Calculated properties

| formula | space group | system | theory | result | experimental value |
|---|---|---|---|---|---|
| Au2In3 | P-3m1 | - | DFT-r2SCAN | atomic volume 23.2 Å^3/atom | - |
| LaPaO4 | R-3m | temperature: 300 | DFT-r2SCAN | fractional four-phonon contribution to the inverse lifetime of heat-carrying phonons at 300 K from Boltzmann transport theory at the r2SCAN level 3 %; phonon MFP at 50% of cumulative κ_L at 300 K from the Boltzmann transport equation with r2SCAN 29.8 nm | - |
| iron diantimonide | Pnnm, orthorhombic | NSP calculation | DFT-r2SCAN | ρ 8.36 g/cc; cohesion energy 3.12 eV atom⁻¹ | FeSb2 (loellingite, Pnnm): density = 8.154 g/cm³ (298 K) |
| Ti2AuC | P63/mmc | - | DFT-r2SCAN | ρ 9.14 g/cc; E_hull (compound itself excluded from the hull) 33 meV/atom; cohesion energy 5.83 eV atom⁻¹; DOS(E_F) 0.83 per eV per atom | - |
| Rb2TlIBr2 | P-3m1 | - | DFT-r2SCAN | E_form -1.53 eV atom⁻¹ | - |
| CaTh(PO4)2 | Pc | - | DFT-r2SCAN | net magnetization 0.00 μB/atom | - |
| NaBI4 | Cmcm | - | r²SCAN+rVV10 | E_form -0.48 eV atom⁻¹ | - |
| CsCl-type LaHg | - | - | r²SCAN+rVV10 | atomic volume 29.0 Å^3/atom | volume = 28.85 Å³/atom (diffraction) |
| mercury diiodide | P-3m1, trigonal | - | r²SCAN+rVV10 | electron band mass 0.48 mₑ | HgI2 (phase not stated): electron mass = 0.39 m_e (along c, polaron mass, at 5 K or lower, cyclotron resonance) |
| double perovskite Tl₂NiMnO₆ | - | - | r²SCAN+U | net magnetization 0.50 μB/atom | - |
| RePt₂ | P6₃/mmc, hexagonal | - | DFT-r2SCAN | net magnetization 0.00 μB/atom | - |
| Hf2CSe | P63/mmc | - | DFT-r2SCAN | atomic volume 15.9 Å^3/atom | - |